Computed values

[DD-PBE0] Ba1 Ca2 Mg1 O8 Si2 (P-3m1): theoretical band gap E_g = 7.73 eV
[r²SCAN-L] Ba2Mg6Si2Ge (Imm2): theoretical band gap E_g = 0.00 eV
[mTASK] Al3 As2 B2 N3 (R3m): theoretical band gap E_g = 0.00 eV
[GGA-PBEsol] Ca4CoSe5 (R-3m): theoretical band gap E_g = 0.00 eV
[GGA-PBEsol] GeTiO3 (P4mm), at 8 GPa: theoretical band gap E_g = 1.40 eV
[LDA] MnN (I4/mmm): theoretical band gap E_g = 0.00 eV
[GGA-PBEsol] Au1 Ca1 La1 Zn1 (F-43m): theoretical band gap E_g = 0.00 eV
[r²SCAN] ordered CaMgSi0.75Ge0.25 (I4mm), (001) in-plane biaxial strain of +1.5%, no out-of-plane cell relaxation: theoretical band gap E_g = 0.28 eV
[DD-r²SCANH] Rb2ZnCl2Br2 (I4/mmm): theoretical band gap E_g = 5.73 eV
[LDA] ordered Cd0.5Zn0.5S0.5Se0.5 (P63mc): theoretical band gap E_g = 0.84 eV; vs experiment: Cd0.5Zn0.5S0.5Se0.5 (wurtzite, P63mc): band gap 2.43 eV (film, 300 K, optical transmission)
[B1WC] Cs1 I6 Mn1 Sc1 (P312), -1.5% (0001) biaxial strain: theoretical band gap E_g = 3.12 eV
[SG4] ordered TaSe0.25S2.75 (Pm), +2% (010) biaxial strain: theoretical band gap E_g = 0.00 eV